DFT results

At the DFT (r2SCAN) level, CuO<sub>6</sub>Pb<sub>2</sub>Te (space group I4/m) shows a highest spin magnetic moment among all atomic sites of 0.684 μ_B.
According to r2SCAN+D3(BJ), a two-dimensional (2D) nanosheet of ordered MoS<sub>1.5</sub>Te<sub>0.5</sub> (space group Cm) (1 layer) has a calculated VBM–CBM gap of 1.56 eV.
At the revTPSS level, Hf3WO8 (space group P1) (remark: doubtful: it includes the strain energy of another functional's geometry) shows an enthalpy of mixing ΔH<sub>mix</sub> from the P21/c end members HfO<sub>2</sub> and WO<sub>2</sub> of 79.27 meV atom⁻¹.
At the DFT-PBE level, the (11-20) facet of Al<sub>3</sub>CuNi (space group P3m1) (4.1 Å film) shows a DOS near E<sub>F</sub> (about ±0.2 eV) of 0.489 states/eV per atom.
According to r2SCAN+D3(BJ), a two-dimensional (2D) nanosheet of CrSiTe<sub>3</sub> (space group R-3) (1 layer) has an ionization potential of 5.17 eV.
At the DFT-PBE level, a two-dimensional (2D) nanosheet of ordered W<sub>0.5</sub>Mo<sub>0.5</sub>O<sub>3</sub> (space group Pm) (2 layers) (remark: doubtful) shows an electron affinity χ of 7.10 eV.
At the HSEsol level, the (001) facet of alpha-cristobalite O<sub>2</sub>Si (space group P4<sub>1</sub>2<sub>1</sub>2) (5.2 Å film) shows a calculated VBM–CBM gap of 5.12 eV. When bulk O2Si (amorphous, fused silica) is measured, the band gap is 8.9 eV.
At the DFT-PBE level, In5NAs4 (space group R3m) shows a lowest Γ-point phonon frequency excluding acoustic modes (imaginary reported as negative) of 29.84 cm^-1.
According to DFT-PBEsol, the (110) facet of Co<sub>4</sub>Fe<sub>5</sub>Ni (space group P4/mmm) (7.9 Å film) has a mean nearest-neighbor separation of 2.379 Å, a distance between the top and bottom atomic planes of the slab of 6.186 Å and a minimum atomic pair distance r<sub>min</sub> of 2.332 Å.
At the HSE06@PBE level, the (001) facet of Ag<sub>2</sub>BaS<sub>4</sub>Sn (space group I222) (8.3 Å film) shows a calculated VBM–CBM gap of 2.30 eV. Experimentally, Ag2BaS4Sn (I222) has an optical gap of 1.77 eV (at room temperature, by diffuse reflectance, on a polycrystalline sample).
At the DFT-PBEsol level, LaAl2GaO6 (space group R3) shows a cell parameter a of 5.176 Å, a c-axis length of 13.42 Å, a density of 5.736 g/cm3, a mean nearest-neighbor separation of 1.958 Å and an average distance d<sub>avg</sub> from Al to the 6 nearest atoms of 1.950 Å.
At the DFT (LDA) level, rock-salt SnTe (space group Fm-3m) shows an E<sub>form</sub> of -0.29 eV/atom. Experimentally, it has a formation enthalpy of -60.67 kJ/mol (298 K, mass spectrometry of the vapour).
At the PBE+D3(BJ) level, a two-dimensional (2D) nanosheet of MgO<sub>6</sub>Sn<sub>5</sub> (space group Pm) (2 layers) shows a cleavage energy of 0.50 J/m^2.
At the PBE+D3(BJ) level, a sheet of Bi2Te3 (space group R-3m) (3 layers) shows a CBM effective mass of 0.08 m_0.
According to DFT-PBE, AlCo<sub>8</sub>Nb<sub>3</sub> (space group C2/m) has a volume per atom of 12.3 Å^3/atom.
According to DFT (r2SCAN), K2SiO3 (space group Cmcm) (remark: doubtful) has a direction-averaged hole mass m<sub>h</sub> (harmonic mean) of 1.644 m_0.